crystal & space group & case & method & remark & result & measured \\
\hline
GaAgSeTe & Cc & - & DFT (PBEsol) & - & unit-cell parameter a 8.617 Å; cell length b 8.617 Å; lattice parameter c 7.148 Å; D$_{calc}$ 5.917 g/cm^3; mean nearest-neighbour (NN) spacing 2.527 Å; β (conventional cell) 125.7 ° & - \\
ordered Cd$_{0.5}$Zn$_{0.5}$S & P3m1 & ε = -3.6% along [1$\bar{1}$00], all other strain components zero & PET-OMat-S (machine-learned potential) & - & elastic strain energy 8.348 meV/atom; uniaxial stress σ (positive in tension) -3.261 GPa & - \\
Sn$_{2}$AlLiAs$_{4}$ & I$\bar{4}$ & at 3 GPa & DFT (PBE) & - & atomic volume 24.9 Å3/atom & - \\
BiSbS$_{3}$ & Pmc2$_{1}$ & - & DFT (PBE) & doubtful & direction-averaged hole mass m$_{h}$ (harmonic mean) 0.647 m0 & - \\
Sr2BiNbO6 & P4/mmm & - & DFT (PBEsol) & - & unit-cell parameter a 4.225 Å; lattice parameter c 8.406 Å; D$_{calc}$ 6.342 g/cm^3; mean nearest-neighbour (NN) spacing 2.218 Å & - \\
GaInO$_{3}$ & R$\bar{3}$ & -0.8% axial strain in the [1$\bar{1}$00] direction & DFT (PBE) & - & average electron effective mass 0.17 m0 & - \\
ordered LiTa$_{0.5}$Nb$_{0.5}$O$_{3}$ & R3 & (11$\bar{2}$0) biaxial strain, ε = -2.25% & DFT (PBEsol) & - & unit-cell parameter a 5.070 Å; lattice parameter c 13.48 Å; D$_{calc}$ 6.257 g/cm^3; mean nearest-neighbour (NN) spacing 1.917 Å; minimum first-shell distance around Nb 1.885 Å; d$_{max}$ from Nb to its first coordination shell 2.091 Å & - \\
cubic perovskite NbAgO$_{3}$ & - & - & HSE06@PBE & - & calculated E$_{g}$ (direct) 3.657 eV & NbAgO3 (Pbcm): optical gap = 2.8 eV (roughly, at an unstated temperature, by optical absorption, on a polycrystal) \\
NbS$_{2}$ & P$\bar{3}$m1 & - & PBE+D3(BJ) & - & minimum optical phonon frequency ω$_{min}$ at the Γ point (imaginary modes negative) 233.6 cm⁻¹ & - \\
GeSe2 & Ibam & - & r2SCAN+D3(BJ) & doubtful & direction-averaged hole mass m$_{h}$ (harmonic mean) 1.429 m0 & - \\
ordered K$_{0.5}$Na$_{0.5}$H$_{2}$N & Pm & - & DFT (PBEsol) & - & average electron effective mass 0.41 m0 & - \\
B3 AlAs & - & - & DFT-LDA & - & atomic volume 22.5 Å3/atom & volume = 22.67 Å³/atom (diffraction) \\
tetragonal rutile SnO$_{2}$ & - & +2.25% shear, axes [100] and [001] & r2SCAN+D3(BJ)-ATM & - & calculated E$_{gap}$ 1.82 eV & unstrained SnO2 (P42/mnm): band gap = 3.5 eV (approximate) \\
ZnAgIn$_{2}$ & Fm$\bar{3}$m & - & PET-OMAD-S (machine-learned potential) & without LO-TO splitting & highest phonon wavenumber at q = 0 (without LO–TO splitting) 106 cm⁻¹ & - \\
TaSn$_{2}$GeO$_{8}$ & Pmm2 & - & DFT (PBEsol) & - & atomic volume 11.1 Å3/atom & - \\
ordered In$_{0.5}$Ga$_{0.25}$Al$_{0.25}$Sb & P3m1 & - & MACE-MPA-0 (machine-learned potential) & without LO-TO splitting & highest phonon wavenumber at q = 0 (without LO–TO splitting) 277 cm⁻¹ & - \\
AsPSeTe$_{2}$ & R3m & - & DFT-LDA & - & elastic-constant Debye temperature T$_{D}$ 246.5 K & - \\
Ta$_{2}$ScLuO$_{8}$ & P2 & (001) biaxial strain, ε = +0.8% & DFT (PBE) & - & atomic volume 12.4 Å3/atom & - \\
Ni$_{2}$CoMn & Pmmm & (010) biaxial strain, ε = +0.5% & DFT (PBEsol) & - & magnetic moment 0.00 μB per atom & - \\
half-Heusler ZnLiP & - & ε = +2.25% along [110], all other strain components zero & DFT (PBEsol) & - & low-frequency dielectric constant 15.9 & unstrained ZnLiP (zincblende, F-43m): static permittivity = 9.6 \\
ordered In$_{0.5}$AlGa$_{0.5}$Se$_{3}$ & R3 & - & MACE-MPA-0 (machine-learned potential) & - & C44 16.55 GPa; polycrystalline Poisson's ratio ν (Hill average) 0.346; longitudinal sound velocity v$_{l}$ (polycrystalline) 4.184 km s⁻¹; transverse acoustic velocity v$_{T}$ in polycrystalline form 2.030 km s⁻¹; elastic-constant Debye temperature T$_{D}$ 240.7 K & - \\
ordered Sn$_{0.5}$Si$_{0.5}$C & I$\bar{4}$2d & - & PBE+D3(BJ) & - & formation energy from the elements 0.23 eV per atom & - \\
AlGa$_{2}$Sb$_{3}$ & P3m1 & - & DFT (PBEsol) & - & unit-cell parameter a 4.332 Å; lattice parameter c 10.61 Å; D$_{calc}$ 5.120 g/cm^3; mean nearest-neighbour (NN) spacing 2.649 Å & - \\
NaH$_{6}$TeO$_{6}$F & R3 & -2.4% axial strain in the [0001] direction & r2SCAN meta-GGA & doubtful & direction-averaged hole mass m$_{h}$ (harmonic mean) 5.715 m0 & - \\